When the (100) surface plane of LiBGeO4 in I-4, No. 82 (4.5 Å film) is calculated with r2SCAN, the ionization energy is 7.47 eV.

We ran PBE on the (001) surface plane of CuCo in P2/m, No. 10 (12.1 Å film) and found that its density of states within about 0.2 eV of the Fermi level is 0.891 states/eV per atom, its spin polarisation near the Fermi level is -63.89 % and its largest spin moment on one atom is 1.662 μB.

We ran CHGNet 0.3.0 (machine-learned potential) on PtBaSi in P2_13, No. 198 and found that its volume is 25.3 Å³ per atom.

We ran PBE+D3(BJ) on the (110) surface plane of alpha-copper indium diselenide (6.1 Å film) and found that its ionization energy is 5.10 eV. In experiments on CuInSe2 (I-42d), the ionisation energy is 5.65 eV (single crystal, (011) face, photoelectron spectroscopy).

When HfTaSi in Ima2 is calculated with PBEsol, the lattice constant a is 5.108 Å, the lattice constant b is 6.302 Å, the lattice constant c is 6.291 Å, the density is 12.71 g/cm³, the mean distance to the nearest neighbour is 2.639 Å and the shortest distance between two atoms is 2.554 Å.

When Al3YN4 in Pmmm, No. 47 is calculated with r2SCAN, the volume is 10.1 Å³ per atom.

We ran PBE on Al2GaScN4 in P4mm, No. 99 and found that its lattice constant a is 3.030 Å, its lattice constant c is 8.428 Å, its density is 4.821 g/cm³, its mean distance to the nearest neighbour is 2.022 Å and its shortest distance between two atoms is 1.954 Å.

When the (110) surface plane of MoC (molybdenum monocarbide) in F-43m, No. 216 (11.5 Å film) is calculated with PBEsol, the density of states within about 0.2 eV of the Fermi level is 0.540 states/eV per atom.